Simulation summary

formula & symmetry & case & theory & mean atomic volume [Å³/atom] & experiment \\
\hline
Ga4PAsBi2 & Cm & - & r2SCAN & 26.5 & - \\
InAlSbAs & Pm & 1 + 1 superlattice & PBE & 29.7 & - \\
AlInGaP3 & Pc & 2/2 SL & PBEsol & 21.9 & - \\
MnFeS2O8 & Amm2 & 2/2 SL & PBE+U & 12.0 & - \\
NiWNb2Mo4 & P4/nmm & 2 + 2 superlattice & PBE & 15.8 & - \\
CuIr & P4/nmm & 2/2 SL & PBE & 13.4 & - \\
Sr2CuO2Te & P4/mmm & - & MACE-MPA-0 (machine-learned potential) & 19.9 & - \\
CuGaSeS & I2_12_12_1 & 3/3 SL & PET-OMAD-S (machine-learned potential) & 19.8 & - \\
AlInB2Sb4 & P-4m2 & 2/2 SL & PBE & 25.2 & - \\
CsLaHfZrO6 & Amm2 & 2/2 SL & r2SCAN & 14.5 & - \\
A15 Mo3Pt & - & - & PBE & 15.7 & volume 15.50 Å³/atom (diffraction) \\
SrGaSi & Pmna & 2/2 SL & PBE & 24.3 & - \\